Simulation summary

With r²SCAN, we obtain for La$_{10}$Ge$_{4}$N$_{3}$ (space group No. 139) a bulk modulus of 69 GPa.
With r2SCAN+rVV10, we obtain for Bi2O3 (space group Pbcn) a nearest neighbours (Bi–O) of 2.16 Å.
With r²SCAN, we obtain for Ag$_{3}$GaAl$_{6}$ (space group No. 164) a unscreened plasma energy of free electrons of 7.68 eV, a least unscreened plasma energy over polarisations of 6.32 eV, a lowest plasmon of 13.03 eV, a plasmonic quality −ε1/ε2 at 633 nm of 1.3, a sunlight absorbed by an opaque piece of 15 % and a daylight through a 10 nm film of 11 %.
With r²SCAN, we obtain for Sr$_{2}$NiCuP$_{2}$ (space group No. 187) a shear modulus of 48.1 GPa, a Young's modulus of 120 GPa, a Poisson ratio of 0.25, a density of 4.91 g/cm³, a hydrostatic bulk modulus of 77.3 GPa and a universal anisotropy index of 0.11.
Calculations on NbWZn4 (space group F-43m) with r²SCAN yield an interband ε2 (3 eV) of 23 and an interband ε2 (5 eV) of 7.6.
With r²SCAN, we obtain for TaNb4 (space group I4/m) (remark: metallic, and in good metals electrons carry most of the heat) a bulk over shear modulus of 5.23, a longitudinal sound speed of 4.72 km/s, a transverse sound speed of 1.84 km/s, a mean sound speed of 2.09 km/s, a Debye temperature of 237 K and a minimum lattice thermal conductivity of 0.68 W/(m K). When Nb0.8Ta0.2 (alloy, Im-3m) is measured, the Debye temperature is 257 K (calorimetric, low-temperature specific heat).
Calculations on SrCo$_{2}$GeP (space group No. 107) with r²SCAN yield a bulk modulus of 86 GPa.
With r²SCAN, we obtain for CaMgCu$_{10}$ (space group No. 47) an electrons per atom (filled shells, Cu 3d) of 9.8 and a band centre from the Fermi level (filled shells, Cu 3d) of -3.13 eV.
Calculations on Ba$_{6}$RhO$_{2}$ (space group No. 2) with r2SCAN+rVV10 yield a mean Bader charge (Ba) of 0.80 e, a mean Bader charge (Rh) of -1.85 e and a mean Bader charge (O) of -1.47 e.
Calculations on PbZrO$_{3}$ (space group No. 167) with r2SCAN shifted to the HSE06 gap yield a refractive index at 589 nm (across c) of 2.48 and a refractive index at 589 nm (along c) of 2.45. In the lab, PbZrO3 (Pbam) shows a refractive index of 2.2 (at 589 nm, greatest principal value).
Calculations on BaSr$_{3}$Pd (space group No. 65) with r2SCAN+rVV10 yield a resistivity times mean free path along worst axis of 64.4 ×10⁻¹⁶ Ω m².
Calculations on TaFeB4 (space group P6/mmm) with r²SCAN yield a reflectance (450 nm) of 56 %, a reflectance (550 nm) of 51 %, a reflectance (633 nm) of 52 % and a reflectance (650 nm) of 53 %.
With r2SCAN+U, we obtain for KCoCrF6 (space group P-1) a field gradient Vzz (K) of -0.71 ×10²¹ V/m², a field gradient's asymmetry (K) of 0.25, a quadrupole coupling size (K) of 1.04 MHz and a highest NQR line (K) of 0.525 MHz.
Calculations on La$_{3}$PdAu$_{2}$Hg$_{2}$In (space group No. 38) with r²SCAN yield a mean Bader charge (La) of 1.54 e, a mean Bader charge (Pd) of -0.75 e, a mean Bader charge (Au) of -1.34 e, a mean Bader charge (Hg) of -0.61 e and a mean Bader charge (In) of 0.01 e.
Calculations on W$_{4}$Cr$_{3}$ (space group No. 139) with r²SCAN yield a resistivity times mean free path along worst axis of 30.5 ×10⁻¹⁶ Ω m².
With HSE, we obtain for CaCoF4 (space group I41/a) a calculated least direct gap of 5.90 eV.
Calculations on Ba$_{2}$AgSi$_{3}$ (space group No. 70) with r²SCAN yield an electrons per atom (filled shells, Ba 5p) of 6.0, a band centre from the valence band top (filled shells, Ba 5p) of -13.63 eV, an electrons per atom (filled shells, Ag 4d) of 9.8, a band centre from the valence band top (filled shells, Ag 4d) of -5.19 eV, an electrons per atom (filled shells, Si 3p) of 3.5 and a band centre from the valence band top (filled shells, Si 3p) of -2.57 eV.
Calculations on Ba$_{3}$TeO$_{6}$ (space group No. 14) with r²SCAN yield an electron mass (at 11° from the normal to the ab plane) of 0.63 m_e, an electron mass (along b) of 0.66 m_e and an electron mass (at 11° from a) of 0.71 m_e.
Calculations on Cs$_{2}$BaPaSe$_{4}$ (space group No. 10) with HSE yield a calculated band gap of 2.21 eV.
With r²SCAN, we obtain for Zr5ZnBi3 (space group P63/mcm) a shear modulus of 64.7 GPa, a Young's modulus of 162 GPa, a Poisson ratio of 0.25, a density of 9.58 g/cm³, a hydrostatic bulk modulus of 109 GPa and a universal anisotropy index of 0.09.
With r2SCAN shifted to the HSE06 gap, we obtain for K2CdF4 (space group Pbam) a refractive index at 589 nm (along a) of 1.45, a refractive index at 589 nm (along b) of 1.45 and a refractive index at 589 nm (along c) of 1.46.
Calculations on Fe$_{4}$Rh$_{2}$Pd$_{5}$ (space group No. 12) with r²SCAN yield a nearest neighbours (Fe–Fe) of 2.54 Å, a nearest neighbours (Fe–Rh) of 2.55 Å and a nearest neighbours (Fe–Pd) of 2.60 Å.
Calculations on HfZr$_{2}$CoCu$_{2}$Al$_{3}$ (space group No. 38) with r²SCAN yield an elastic constant (C44) of 68.8 GPa, an elastic constant (C55) of 107 GPa and an elastic constant (C66) of 110 GPa.
With r²SCAN, we obtain for Ni$_{2}$PtSi$_{4}$ (space group No. 166) (remark: metallic, and in good metals electrons carry most of the heat) a bulk over shear modulus of 2.44, a longitudinal sound speed of 6.13 km/s, a transverse sound speed of 3.16 km/s, a mean sound speed of 3.53 km/s, a Debye temperature of 441 K and a minimum lattice thermal conductivity of 1.2 W/(m K).
With HSE, we obtain for Mg5Al2Sb6 (space group Pbam) a calculated band gap with spin-orbit coupling of 0.00 eV.
Calculations on Sc$_{4}$Ga$_{2}$S (space group No. 12) with r²SCAN yield a reflectance (450 nm) of 40 %, a reflectance (550 nm) of 49 %, a reflectance (633 nm) of 48 % and a reflectance (650 nm) of 47 %.
With r2SCAN with spin–orbit coupling, we obtain for ReIn$_{2}$H$_{5}$ (space group No. 107) a valence spin splitting of 36 meV, a conduction spin splitting of 0.00 meV and a conduction spin splitting coefficient α of 0.18 eV Å.
With r²SCAN, we obtain for Y5Ni2Sb (space group I4/mcm) a permittivity at 633 nm (ε1) of -2.2 and a permittivity at 633 nm (ε2) of 16.
With r²SCAN, we obtain for MgPtAsO6 (space group P-31c) a mean Bader basin volume (Mg) of 4.9 Å³, a mean Bader basin volume (Pt) of 11.9 Å³, a mean Bader basin volume (As) of 5.9 Å³ and a mean Bader basin volume (O) of 12.0 Å³.
Calculations on K$_{4}$IrO$_{6}$ (space group No. 167) with r²SCAN yield a formation energy of -1.28 eV/atom.
With r²SCAN, we obtain for CrMnAl2 (space group P4mm) a states at the Fermi level per eV per atom of its element (Cr 3d) of 0.91, a states at the Fermi level per eV per atom of its element (Mn 3d) of 0.60 and a states at the Fermi level per eV per atom of its element (Al 3p) of 0.15.
With r²SCAN, we obtain for Sr$_{2}$AgAl$_{7}$ (space group No. 115) a field gradient Vzz (Sr) of 1.65 ×10²¹ V/m², a field gradient's asymmetry (Sr) of 0.81, a quadrupole coupling size (Sr) of 12.2 MHz, a highest NQR line (Sr) of 1.92 MHz, a field gradient Vzz (Ag) of -4.19 ×10²¹ V/m² and a field gradient's asymmetry (Ag) of 0.00.